crystal & space group & case & method & remark & result & expt. \\
\hline
PuOs$_2$Si$_2$ & I4/mmm & - & mBEEF & doubtful: it includes the strain energy of another functional's geometry & formation energy -0.54 eV atom⁻¹ & - \\
hexagonal cadmium sulfide & - & +0.5% uniaxial strain along [1-100] & HSE06 hybrid DFT & - & calculated E$_g$^dir 2.185 eV; harmonic average of the effective mass of holes over crystal directions 0.407 m_e; ΔE vs. the undeformed cell 0.074 meV atom⁻¹; longitudinal stress in uniaxial tension (+) or compression (−) 0.264 GPa & unstrained CdS (P63mc): band gap 2.4 eV (295 K), hole mass 0.8 m_e (300 K) \\
In$_7$GaAs$_4$Sb$_4$ & Pm & - & PET-OMat-S (machine-learned potential) & without LO-TO splitting & highest-frequency Γ mode without LO–TO splitting 203 cm⁻¹ & - \\
SnTiPt2Se8 & P2/m & - & DFT (PBEsol) & doubtful: it includes the strain energy of another functional's geometry & formation energy -0.49 eV atom⁻¹ & - \\
LiLuNiPb & F$\bar{4}$3m & +0.5% biaxial strain in the (001) plane & PBE0-1/3 & doubtful: the k-points may have missed a band edge, or a crossing of bands & calculated E$_g$^dir 1.498 eV & - \\
PdPtNi$_4$B$_2$ & Amm2 & +1.6% biaxial strain in the (001) plane & PET-OMat-S (machine-learned potential) & - & ΔE vs. the undeformed cell 3.539 meV atom⁻¹; average in-plane stress (σ$_{xx}$ + σ$_{yy}$)/2 (tensile > 0) 3.447 GPa & - \\
HfIr5Cd4 & P4/mmm & - & r2SCAN meta-GGA & - & DOS within ~0.2 eV of E$_F$ 0.490 states/eV per atom & - \\
HfTiP & P-62m & +1% uniaxial strain along [11-20], other dimensions held & rMS-RPBEl & - & reflectance (589 nm) 62.16 %; 589 nm refractive index 2.881; extinction coefficient k at 589 nm 3.923; 193 nm refractive index 2.169; extinction coefficient k at 193 nm 2.278 & - \\
chromium sulfide bromide & Pmmn & on the lattice of CrSCl & DFT-LDA & - & total magnetic moment per atom 1.00 μB per atom & unstrained CrSBr (orthorhombic layered van der Waals, Pmmn): saturation moment per atom 0.9167 μB (single crystal, in a saturating field, magnetization) \\
TaNi$_6$Cd & P4/mmm & -1% biaxial strain in the (001) plane & r2SCAN meta-GGA & - & atomic volume 12.2 Å³/atom & - \\
InGa$_3$P$_3$As & R3m & - & r2SCAN meta-GGA & - & cell length a 3.962 angstrom; c-axis length 39.14 angstrom; density 4.604 g/cm^3; mean nearest-neighbour distance 2.405 angstrom & - \\
rock-salt SnSe & Fm-3m & +1.5% biaxial strain in the (111) plane & DFT (PBEsol) & - & atomic volume 26.6 Å³/atom & unstrained SnSe (Fm-3m): volume 27.27 Å³/atom (diffraction) \\
Ag2PdSe2 & Immm & - & DFT (PBEsol) & - & atomic volume 18.7 Å³/atom & - \\
NiB$_4$ & R$\bar{3}$m & - & DFT (PBEsol) & - & atomic volume 7.2 Å³/atom & - \\
CaCrF$_6$ & Fm$\bar{3}$m & on the lattice of CaTiF6 & r2SCAN meta-GGA & - & total magnetic moment per atom 0.25 μB per atom & - \\
LiAu$_2$Al & Fm$\bar{3}$m & on the lattice of ZrAu2Al & DFT (PBEsol) & - & mean nearest-neighbour distance 2.847 angstrom; average Li-site bond length (8 nearest neighbors) 2.847 angstrom & - \\
Nb$_3$Ru$_5$Ir$_4$ & Pmmm & - & MACE-MPA-0 (machine-learned potential) & without LO-TO splitting & highest-frequency Γ mode without LO–TO splitting 203 cm⁻¹ & - \\
Ta$_4$IrCu$_3$ & Pmmm & +0.75% uniaxial strain along [010] & SG4 & - & atomic volume 14.9 Å³/atom & - \\
Sr$_3$Ga$_3$Ge$_2$TaO$_{14}$ & P321 & +2% biaxial strain in the (0001) plane & r2SCAN meta-GGA & doubtful & harmonic average of the effective mass of holes over crystal directions 3.108 m_e & - \\
SnGe$_3$Se$_3$Te & Pm & +1.2% biaxial strain in the (001) plane & rev-vdW-DF2 & - & electron effective mass m* 0.23 m_e & - \\
SrZnYTaO$_6$ & F$\bar{4}$3m & - & HSE06 hybrid DFT & - & atomic volume 12.5 Å³/atom & - \\
Al5H9 & I4mm & - & DD-RSH-CAM & - & energy at which optical absorption first reaches 10 per micrometre 4.407 eV; reflectance (589 nm) 10.25 %; 589 nm refractive index 1.942; extinction coefficient k at 589 nm 0.000; 193 nm refractive index 1.792; extinction coefficient k at 193 nm 1.133 & - \\
Ti$_6$MoSb$_2$ & P$\bar{6}$2m & - & PET-OMat-S (machine-learned potential) & - & formation energy -0.28 eV atom⁻¹ & - \\
AgAlHBr$_3$ & P1 & - & DFT (PBEsol) & - & atomic volume 28.2 Å³/atom & - \\
LaNiPtSn2 & P4/nmm & - & r2SCAN meta-GGA & - & formation energy -0.78 eV atom⁻¹ & - \\
Sc$_3$CoPt$_2$ & P4/mmm & -0.75% biaxial strain in the (001) plane & DFT (PBEsol) & doubtful & spin polarisation near the Fermi level 0.70 %; largest local spin magnetic moment μ$_{spin}$ 0.631 μB & - \\
Mo$_3$InO$_9$ & P6mm & +1.2% uniaxial strain along [0001] & r2SCAN-L & - & DOS within ~0.4 eV of E$_F$ 0.223 states/eV per atom; spin polarisation near the Fermi level 58.70 %; largest local spin magnetic moment μ$_{spin}$ 0.316 μB & - \\
zinc telluride & R$\bar{3}$m & - & mTASK & - & calculated E$_g$^dir 1.764 eV & ZnTe (cubic, F-43m): band gap 2.26 eV (300 K) \\
CdHg$_3$Mg$_4$S$_2$Se$_6$ & Cm & +2% uniaxial strain along [010] & HSE06 hybrid DFT & - & longest S bond length in the first coordination shell 2.599 angstrom; average transverse strain -0.716 % & - \\
Ru$_2$BiO$_6$ & P$\bar{3}$1m & +3% biaxial strain in the (0001) plane & r2SCAN meta-GGA & - & ΔE vs. the undeformed cell 16.14 meV atom⁻¹; average in-plane stress (σ$_{xx}$ + σ$_{yy}$)/2 (tensile > 0) 7.316 GPa & - \\
platinum(II) sulfide & P4$_2$/mmc & +0.75% biaxial strain in the (001) plane & r2SCAN meta-GGA & without LO-TO splitting & highest-frequency Γ mode without LO–TO splitting 471 cm⁻¹ & - \\
kyanite (Al$_2$SiO$_5$) & P$\bar{1}$ & -2.4% uniaxial strain along [100], other dimensions held & PET-OMAD-S (machine-learned potential) & - & ΔE vs. the undeformed cell 6.307 meV atom⁻¹; longitudinal stress in uniaxial tension (+) or compression (−) -9.302 GPa & - \\